r2SCAN+U run on Ti2HfO3 [P-6] finished: bulk modulus B = 169 GPa
r2SCAN+rVV10 run on Te4S [C2] finished: bulk modulus B = 23 GPa
r²SCAN run on LiMn2B7 [Pm] finished: bulk modulus B = 227 GPa
r2SCAN+U run on chromium tantalate [P2/c] finished: bulk modulus B = 224 GPa [experiment: CrTaO4 (alloy, P42/mnm): bulk modulus 181 GPa]
r2SCAN+rVV10 run on RhBiS [P2_13] finished: bulk modulus B = 125 GPa
r2SCAN+rVV10 run on Pt3HgS4 [P2_1/c] finished: bulk modulus B = 88 GPa
r²SCAN run on lithium strontium vanadate [I-4] finished: bulk modulus B = 64 GPa
r2SCAN+U run on Ho3Ni2TaO9 [P21/c] finished: bulk modulus B = 181 GPa
r²SCAN run on Zr4C3Cl2 [P-3m1] finished: bulk modulus B = 59 GPa
r²SCAN run on Bi2Ti4O11 [C2/c] finished: bulk modulus B = 125 GPa
r²SCAN run on AlPdMg4Ca [Cmcm] finished: bulk modulus B = 50 GPa
r²SCAN run on Ta3Ti [Fm-3m] finished: bulk modulus B = 169 GPa
r2SCAN+rVV10 run on ZrBa2Te2Se2 [Pbam] finished: bulk modulus B = 40 GPa
r²SCAN run on TaZr7N8 [P6_3/mmc] finished: bulk modulus B = 270 GPa
r²SCAN run on Hf2Au3NaO6 [C2/m] finished: bulk modulus B = 112 GPa
r2SCAN+U run on Mn2YBaO5 [P4/nmm] finished: bulk modulus B = 136 GPa